Calculated properties

Within r²SCAN+rVV10, ScPt<sub>3</sub>(110) covered by Ni<sub>3</sub>Se<sub>2</sub>(10-11) is found to have an ideal work of separation of 2.36 J/m², a shortest interfacial contact distance of 2.41 Å and a work function of Ni<sub>3</sub>Se<sub>2</sub> minus that of ScPt<sub>3</sub> of -0.200 eV. P63/mmc Ti2AlN(0001) on Fd-3m ZnAl2O4(111) was studied in r²SCAN+rVV10 with HSE06 band edges (remark: this method failed a lab check: a barrier's change between two metals on one substrate), where its n-SBH equals 1.74 eV and its p-SBH equals 4.30 eV. Na2SeO3 (P21/c) was studied in r²SCAN+rVV10, where its volume per atom equals 13.4 Å³ per atom. In experiments on it, the volume is 14.03 Å³/atom (293 K, diffraction). Within r²SCAN, TaNi2Al5 (I4/mmm) is found to have a total magnetic moment per atom of 0.00 μ_B/atom. trigonal lithium hexafluorohafnate (Li<sub>2</sub>HfF<sub>6</sub>) (P-31m, #162) was studied in r²SCAN, where its volume per atom equals 10.8 Å³ per atom. As measured, it has a volume of 11.06 Å³/atom (293 K, diffraction). Within r²SCAN+rVV10, Fm-3m Pt(111) on I-42d AgInSe2(101) is found to have a shortest interfacial contact distance of 2.38 Å and an interfacial dipole of 0.673 eV. a Cu(111) contact on SrGeO<sub>3</sub>(10-1) was studied in r²SCAN+rVV10 with HSE06 band edges (remark: this method failed a lab check: a barrier's change between two metals on one substrate), where its n-SBH equals 1.16 eV and its p-SBH equals 4.11 eV. Within r²SCAN+rVV10, Cmcm ZrGe2(001) on C2/c CaGa4O7(110) is found to have a shortest interfacial contact distance of 2.02 Å and an interfacial dipole of 0.314 eV. InBr(010) covered by Rh(111), lattice match 2 was studied in r²SCAN+rVV10 (remark: this method failed a lab check: work of separation), where its ideal work of separation equals 1.41 J/m². Within r²SCAN+rVV10 with HSE06 band edges, P21/m HfS3(001) on F-43m ScAuSn(110) is found to have a valence-band offset (HfS<sub>3</sub> minus ScAuSn) of -1.89 eV and a conduction-band offset (HfS<sub>3</sub> minus ScAuSn) of -0.110 eV. Within HSE06 + spin-orbit coupling, the junction between ZnSe and MgSe on a (001) Zn<sub>0.6875</sub>Cd<sub>0.3125</sub>Se substrate is found to have a conduction-band offset (MgSe minus ZnSe) of 0.469 eV, a valence-band offset (ZnSe minus MgSe) of 0.929 eV, a calculated band gap E<sub>g</sub> of ZnSe of 2.14 eV and a calculated band gap E<sub>g</sub> of MgSe of 3.54 eV. Within r²SCAN+rVV10, Ge(111) covered by Rb<sub>2</sub>Te(111) is found to have an ideal work of separation of 0.525 J/m², a shortest interfacial contact distance of 2.89 Å and an interfacial dipole of -3.48 eV. PbSe(110) covered by AlF<sub>3</sub>(11-20), lattice match 2 was studied in r²SCAN+rVV10, where its ideal work of separation equals 0.586 J/m², its shortest interfacial contact distance equals 2.54 Å and its interfacial dipole equals 2.49 eV. PbTi<sub>3</sub>O<sub>7</sub>(001) covered by V(110) was studied in r²SCAN+rVV10, where its shortest interfacial contact distance equals 1.93 Å and its interfacial dipole equals 0.456 eV. Within r²SCAN+rVV10, Pm-3m RuAl(110) on P213 ZrOS(110) is found to have a shortest interfacial contact distance of 2.36 Å and an interfacial dipole of 0.424 eV. Cmc21 Sr2Nb2O7(010) on P63/mmc AgAlO2(10-10) was studied in r²SCAN+rVV10 with HSE06 band edges, where its valence-band offset (Sr<sub>2</sub>Nb<sub>2</sub>O<sub>7</sub> minus AgAlO<sub>2</sub>) equals -2.09 eV and its conduction-band offset (Sr<sub>2</sub>Nb<sub>2</sub>O<sub>7</sub> minus AgAlO<sub>2</sub>) equals -0.916 eV. sapphire (aluminium oxide) (non-spin-polarized) was studied in r²SCAN, where its density ρ equals 3.99 g/cm3 and its cohesive energy E<sub>c</sub> equals 6.45 eV atom⁻¹. Experimentally, Al2O3 (hexagonal close-packed oxygen (corundum), R-3c) has a density of 3.96 g/cm³. Experimentally, Al2O3 (α, R-3c) has a cohesive energy of 3052 kJ/mol, or 6.326 eV per atom (0 K, from formation enthalpies). Ca<sub>3</sub>SnO(110) covered by YZn(110) was studied in r²SCAN+rVV10, where its shortest interfacial contact distance equals 3.11 Å and its interfacial dipole equals 1.36 eV. Within r²SCAN+rVV10 with HSE06 band edges, K<sub>3</sub>As(0001) covered by HfSe<sub>2</sub>(0001) is found to have a valence-band offset (HfSe<sub>2</sub> minus K<sub>3</sub>As) of -0.469 eV and a conduction-band offset (HfSe<sub>2</sub> minus K<sub>3</sub>As) of -0.199 eV. AgCuS(010) covered by NaHoS<sub>2</sub>(10-14) was studied in r²SCAN+rVV10 with HSE06 band edges (remark: 4f levels left out), where its valence-band offset (NaHoS<sub>2</sub> minus AgCuS) equals 0.173 eV and its conduction-band offset (NaHoS<sub>2</sub> minus AgCuS) equals 2.15 eV. a vertical MgI<sub>2</sub>/WTe<sub>2</sub> heterostructure of monolayers was studied in r²SCAN+rVV10 with HSE06 band edges (remark: this method failed a lab check: barrier for holes), where its valence-band offset (WTe<sub>2</sub> minus MgI<sub>2</sub>) equals 2.07 eV. Within r²SCAN, orthorhombic PuGaSb<sub>2</sub> (C222<sub>1</sub>, #20) is found to have a maximum on-site magnetic moment of 5.01 μB, a spontaneous magnetization of 0.00 T, a Fermi-level spin polarization magnitude of 0.00 % and an energy advantage of parallel spin alignment over the best alternative arrangement of -24 meV per magnetic atom. AlGa<sub>3</sub>N<sub>4</sub>(010) [wurtzite (11-20)] covered by bcc W(110) was studied in r²SCAN+rVV10, where its shortest interfacial contact distance equals 2.04 Å and its interfacial dipole equals 0.742 eV. Within r²SCAN+rVV10, ThOS(001) covered by CaS(100), lattice match 2 is found to have an ideal work of separation of 0.325 J/m², a shortest interfacial contact distance of 3.34 Å and an interfacial dipole of -0.136 eV.